Calculated properties

We ran GFN1-xTB (tight binding) on rhombohedral PbSi6C7 (space group No. 160) (under biaxial strain of -1.5% in the (0001) plane) and found that its calculated band gap is 1.16 eV.

We ran HSE06 on tetragonal Mg2SnZnO4 (space group No. 107) and found that its calculated band gap is 2.73 eV.

We ran HSE06 on In3P2As (space group P3m1) and found that its calculated band gap is 0.53 eV.

Experiment gives InS (Pnnm) a band gap of 1.9 eV (orthorhombic). When orthorhombic indium monosulfide is calculated with mBJ, the calculated band gap is 1.62 eV.

When trigonal Al2GaP2As (space group No. 156) is calculated with PBE0@PBE, the calculated band gap is 2.54 eV.

When Sr2PbO4 (Pbam) is measured, the band gap is 1.75 eV (orthorhombic Pbam, powder, 300 K, UV-Vis diffuse reflectance). When orthorhombic Sr2PbO4 (strontium orthoplumbate) (space group No. 55) is calculated with HSE06@PBE, the calculated band gap is 2.60 eV.

When Sn2GeSiO8 (space group I-4) (+1.6% biaxial strain in the (110) plane, other dimensions held) is calculated with HSE06@PBE, the calculated band gap is 3.04 eV.

When B (β-rhombohedral, R-3m) is measured, the band gap is 1.5 eV (approximate). When alpha-rhombohedral boron is calculated with PBE, the calculated band gap is 1.40 eV.